| formula | symmetry | system | method | remark | result | experimental value |
|---|---|---|---|---|---|---|
| RhBO<sub>3</sub> | R-3c | - | PET-OMat-S (machine-learned potential) | - | mean atomic volume 9.2 Å^3/atom | - |
| W<sub>4</sub>Fe<sub>5</sub>Ge | P4/mmm | - | GGA-PBEsol | - | mean atomic volume 12.9 Å^3/atom | - |
| CaReF<sub>6</sub> | R-3 | uniaxially strained by -2.4% along [0001] | HSE06 | doubtful: the cell may not be fully relaxed | calculated band gap 4.07 eV | - |
| Sc<sub>2</sub>Cd | I4/mmm | - | vdW-DF-cx | doubtful: it includes the strain energy of another functional's geometry | formation energy from the elements -0.19 eV/atom | - |
| CsBiSSe | R3m | under biaxial strain of +1.6% in the (0001) plane | TASK | - | harmonic mean of the directional hole effective masses 1.142 m0 | - |
| Y<sub>5</sub>CSe<sub>4</sub> | I4/m | - | r2SCAN+SOC | - | mean atomic volume 22.6 Å^3/atom | - |
| Ca<sub>2</sub>TiSnPN<sub>3</sub> | Pm | under biaxial strain of -1.2% in the (001) plane | r²SCAN | - | calculated lowest direct band-gap energy E<sub>dir</sub> 0.372 eV | - |
| InAs<sub>2</sub>Al<sub>2</sub>P<sub>5</sub> | C222<sub>1</sub> | - | HSE06 | - | calculated lowest direct band-gap energy E<sub>dir</sub> 0.799 eV | - |
| Li<sub>4</sub>Sr<sub>4</sub>As<sub>3</sub>P | Pm | under 3 GPa pressure | GGA-PBEsol | - | electron effective mass m* 0.54 m0 | - |
| Sc<sub>3</sub>HfZn<sub>4</sub> | P4/mmm | - | r²SCAN | - | electronic density of states near the Fermi level (within about 0.2 eV) 0.752 states/eV per atom; isotropic shear modulus μ (Hill approximation) 51.13 GPa; E<sub>Hill</sub> 129.3 GPa; C11 125.8 GPa; C12 75.50 GPa; C13 72.78 GPa | - |
| BaSrS<sub>2</sub>O<sub>8</sub> | P-3m1 | - | GGA-PBEsol | - | isotropic shear modulus μ (Hill approximation) 20.90 GPa; E<sub>Hill</sub> 55.38 GPa; C11 83.63 GPa; C12 41.27 GPa; C13 36.66 GPa | - |
| CaRuAs | P4/nmm | constrained to the BaRuAs lattice | HSE06+D3(BJ) | - | calculated band gap 0.00 eV | - |
| Ag<sub>2</sub>Pd<sub>2</sub>SbAs | P4mm | - | SevenNet-l3i5 (machine-learned potential) | - | formation energy from the elements -0.15 eV/atom | - |
| dolomite CaMgC<sub>2</sub>O<sub>6</sub> | R-3 | uniaxially strained by +0.8% along [11-20] | PET-OMAD-S (machine-learned potential) | - | mean atomic volume 10.7 Å^3/atom | unstrained CaMgC2O6 (R-3): volume 10.71 Å³/atom (diffraction) |
| Co<sub>3</sub>InSn<sub>2</sub> | P4mm | - | r2SCAN+rVV10 | - | mean atomic volume 16.9 Å^3/atom | - |
| LiMgPtPb | F-43m | - | HSE06 | - | mean atomic volume 17.8 Å^3/atom | - |
| CaYB<sub>2</sub>S<sub>6</sub> | R-3 | under 1.5 GPa pressure | GGA-PBEsol | - | electronic density of states near the Fermi level (within about 0.2 eV) 0.678 states/eV per atom | - |
| L12 TmIn<sub>3</sub> | - | - | LDA | - | electronic density of states near the Fermi level (within about 0.2 eV) 4.114 states/eV per atom; mean Fermi speed 0.875 10⁵ m/s; spin polarisation in the vicinity of the Fermi level -90.96 %; maximum atom-resolved spin moment 1.221 μ_B | - |
| Li<sub>2</sub>CdSiS<sub>2</sub>Se<sub>2</sub> | Pc | - | GGA-PBEsol | - | harmonic mean of the directional hole effective masses 0.905 m0; median optical transition energy E<sub>med</sub> 5.867 eV; ΔE vs. Fmm2 order -3.223 meV per atom | - |
| LaSc<sub>4</sub>Ga<sub>5</sub> | P4/mmm | - | GGA-PBEsol | - | electronic density of states near the Fermi level (within about 0.2 eV) 0.469 states/eV per atom | - |
| V2GaS4 | I41/amd | +2% uniaxial strain along [110] | GGA-PBEsol | - | mean atomic volume 17.6 Å^3/atom | - |
| SrS | Pm-3m | at 3 GPa | HSE06 | - | lattice parameter along the a axis 3.586 angstrom; ρ 4.309 g cm⁻³; nearest-neighbor distance averaged over all atoms 3.106 angstrom; shortest Sr–neighbor distance in the first coordination shell 3.106 angstrom; distance from strontium to the furthest atom in its first coordination sphere 3.106 angstrom; volumetric change -4.757 % | SrS (NaCl type, Fm-3m) at ambient pressure: density 3.7 g/cm³ |
| LaMg<sub>2</sub>Si<sub>2</sub> | P-3m1 | - | GGA-PBEsol | - | electronic density of states near the Fermi level (within about 0.2 eV) 0.580 states/eV per atom; isotropic shear modulus μ (Hill approximation) 27.68 GPa; E<sub>Hill</sub> 71.84 GPa; C11 98.63 GPa; C12 40.90 GPa; C13 44.02 GPa | - |
| Pt<sub>4</sub>PdNi<sub>5</sub> | P4/mmm | - | PET-OMat-S (machine-learned potential) | - | formation energy from the elements -0.08 eV/atom | - |
| C<sub>6</sub>H<sub>6</sub>TlIO<sub>2</sub> | P-1 | constrained to the C<sub>6</sub>H<sub>6</sub>AlIO<sub>2</sub> lattice | vdW-DF2 | - | electron effective mass m* 0.94 m0 | - |
| AgCu | R-3m | uniaxially strained by -1.5% along [0001] | r²SCAN | - | lattice parameter along the a axis 2.790 angstrom; c 12.90 angstrom; ρ 9.818 g cm⁻³; nearest-neighbor distance averaged over all atoms 2.687 angstrom; shortest Ag–neighbor distance in the first coordination shell 2.687 angstrom; distance from silver to the furthest atom in its first coordination sphere 2.790 angstrom | unstrained AgCu (amorphous): density 9.75 g/cm³ (metallic glass) |
| TaNb<sub>2</sub>MoS<sub>8</sub> | P-6m2 | - | rev-vdW-DF2 | - | electronic density of states near the Fermi level (within about 0.4 eV) 0.536 states/eV per atom | - |
| AuPbBi | P3m1 | - | r²SCAN | - | mean atomic volume 29.5 Å^3/atom | - |
| MoCo<sub>2</sub>Ti | I4/mmm | under 5 GPa pressure | GGA-PBEsol | - | electronic density of states near the Fermi level (within about 0.2 eV) 1.080 states/eV per atom; mean Fermi speed 3.469 10⁵ m/s | - |
| Ga<sub>4</sub>Al<sub>4</sub>P<sub>5</sub>As<sub>3</sub> | Pmm2 | under 8 GPa pressure | r²SCAN | - | optical absorption threshold at 10 per micron 3.355 eV; R(589 nm) 28.05 %; real refractive index (589 nm) 3.251; absorption index k at 589 nm 0.032; real refractive index (193 nm) 1.802 | - |
| In<sub>2</sub>ZnTe<sub>2</sub> | P2<sub>1</sub>/m | - | PET-OMAD-S (machine-learned potential) | - | bulk modulus B 40 GPa | - |
| Cs<sub>3</sub>RbSe<sub>2</sub> | P-4m2 | - | GGA-PBEsol | - | calculated band gap 1.74 eV | - |